Calculated properties

At the DFT-PBEsol level, Fe<sub>2</sub>RuIn<sub>3</sub> (#123) shows a density of states within about 0.2 eV of the Fermi level of 1.095 states/eV per atom, a spin polarisation near the Fermi level of -65.18 %, a shear modulus (Hill average) of 47.17 GPa, a Young's modulus (Hill average) of 125.5 GPa, an elastic constant C11 of 136.0 GPa and an elastic constant C12 of 97.58 GPa.
At the vdW-DF3-opt1 level, Sc<sub>2</sub>RuNi (#123) shows a density of states within about 0.2 eV of the Fermi level of 0.419 states/eV per atom.
Measurements on unstrained Ni0.5Pt0.5 (alloy, Fm-3m) find an ordered moment of 0.28 μB (for Ni, magnetic diffuse neutron scattering). At the HISS level, PtNi (R-3m) (on the lattice of CuNi) shows a density of states within about 0.2 eV of the Fermi level of 0.191 states/eV per atom, a spin polarisation near the Fermi level of 21.82 % and a largest spin moment on one atom of 1.165 μB.
According to DFT-HSE06, LiMgPtBi (#216) has a density of states within about 0.2 eV of the Fermi level of 0.159 states/eV per atom, a mean Fermi velocity of 7.386 10⁵ m/s, a shear modulus (Hill average) of 23.27 GPa, a Young's modulus (Hill average) of 63.85 GPa, an elastic constant C11 of 97.61 GPa and an elastic constant C12 of 75.62 GPa.